beta-SnTe
functional: LDA
bulk modulus K: 49 GPa
measured: bulk modulus = 42 GPa (NaCl type, mean cation polyhedral modulus, equals crystal's by symmetry)

rhombohedral ordered Ga0.8Al0.2P [R3m]
functional: GGA-PBE
remark: doubtful
electron effective mass m*: 0.38 m_0

monoclinic ordered Hf0.25Ti0.75O2 [C2/m], +1.5% biaxial strain parallel to (100)
functional: MACE-MPA-0+D3(BJ) (machine-learned potential)
total energy per atom referenced to zero strain: 4.598 meV/atom
mean in-plane stress σ∥ (positive = tensile): 4.523 GPa

Ni2SeS [P-6m2]
functional: PET-OMat-S (machine-learned potential)
bulk modulus K: 119 GPa

trigonal PbSbAsO6 [P312], +2.4% biaxial (0001) strain at constant perpendicular cell length
functional: GGA-PBEsol
mean nearest-neighbor separation: 1.990 angstrom
shortest Sb–neighbor distance in the first coordination shell: 2.032 angstrom
distance from antimony to the furthest atom in its first coordination sphere: 2.032 angstrom

rhombohedral CdGeP2 [R3m], -1.5% biaxial strain parallel to (0001)
functional: GGA-PBEsol
lattice parameter along the a axis: 3.951 angstrom
c-axis length: 19.85 angstrom
ρ: 4.587 g cm⁻³
mean nearest-neighbor separation: 2.351 angstrom
shortest Ge–neighbor distance in the first coordination shell: 2.248 angstrom
distance from germanium to the furthest atom in its first coordination sphere: 2.459 angstrom
measured: unstrained CdGeP2 (chalcopyrite, I-42d): density = 4.48 g/cm³

In2GaAs3 [I-4m2], +1.2% biaxial strain in the (001) plane
functional: PET-OMat-S (machine-learned potential)
average volume per atom: 28.0 Å³ per atom

hexagonal AgBGe [P6_3/mmc]
functional: MACE-MPA-0 (machine-learned potential)
remark: doubtful: it relaxed to a cell whose proportions differ from the given one's by over 8%
lowest Γ-point phonon frequency excluding acoustic modes (imaginary reported as negative): -62.06 1/cm

rhombohedral YAlO3 [R-3]
functional: GGA-PBE
ΔEf: -3.19 eV/atom
measured: YAlO3 (perovskite, Pnma): formation enthalpy = -1813.4 kJ/mol (298 K)

cubic SrLaFeTiO6 [F-43m], in the unit cell of BaLaFeTiO6
functional: SCAN
magnetization M: 0.50 μB/atom

Ruddlesden-Popper SrGd2Al2O7
functional: PBE+U
maximum site-projected spin moment: 6.840 Bohr magnetons

rhombohedral Mg2Zn5O7 [R3m], under 4 GPa
functional: LDA
average volume per atom: 11.3 Å³ per atom

Zn8S7Se [P3m1], +3% uniaxial strain along [0001]
functional: PET-OMAD-S (machine-learned potential)
total energy per atom referenced to zero strain: 6.307 meV/atom
σ_uniaxial (tensile > 0): 3.473 GPa

monoclinic Na4RuIrO6 [C2], under 4 GPa
functional: MACE-MPA-0 (machine-learned potential)
average volume per atom: 11.3 Å³ per atom

IrNiSi [F-43m]
functional: r²SCAN
electronic density of states at the Fermi level N(EF): 0.794 states/eV per atom
mean Fermi velocity ⟨vF⟩: 3.728 10⁵ m/s

cubic Cu2NiSn [F-43m]
functional: r²SCAN
DOS near EF (about ±0.2 eV): 0.355 states/eV per atom
mean Fermi velocity ⟨vF⟩: 9.093 10⁵ m/s

rhombohedral Sc2Ni2SnS [R3m], -2% biaxial strain parallel to (0001)
functional: GGA-PBEsol
average volume per atom: 16.4 Å³ per atom

tetragonal CaTa2O6 [P4_2/mnm]
functional: PBE0@PBE
computed bandgap: 5.07 eV
measured: CaTa2O6 (phase not stated): band gap = 4.0 eV

ErCo4Ge2 [P42/mnm]
functional: GGA-PBE
remark: 4f levels left out
computed band gap on the k-point mesh, which may exceed the true gap (0 if below 0.1 eV): 0.00 eV

hexagonal ordered K1.5Na1.5Bi [P-6m2]
functional: HSE06+D4
computed bandgap: 0.34 eV

tetragonal Ag2YInS4 [I-4]
functional: LDA
remark: without LO-TO splitting
maximum zone-center phonon frequency (no LO-TO splitting): 324 1/cm

trigonal ordered Ga0.5Al0.5Bi [P3m1]
functional: r2SCAN+SOC
average volume per atom: 32.3 Å³ per atom

cubic double perovskite Ba2YNbO6, +5.4% shear deformation between [110] and [001]
functional: GGA-PBEsol
remark: doubtful
computed bandgap: 2.87 eV
measured: unstrained Ba2YNbO6 (Fm-3m): band gap = 3.8 eV (powder, diffuse reflectance)

orthorhombic ordered GaAs0.2Sb0.8 [Imm2], +0.75% uniaxial deformation along [100]
functional: GGA-PBE
lattice parameter along the a axis: 4.378 angstrom
b lattice parameter: 21.65 angstrom
c-axis length: 6.077 angstrom
ρ: 5.250 g cm⁻³
mean nearest-neighbor separation: 2.620 angstrom
shortest Sb–neighbor distance in the first coordination shell: 2.677 angstrom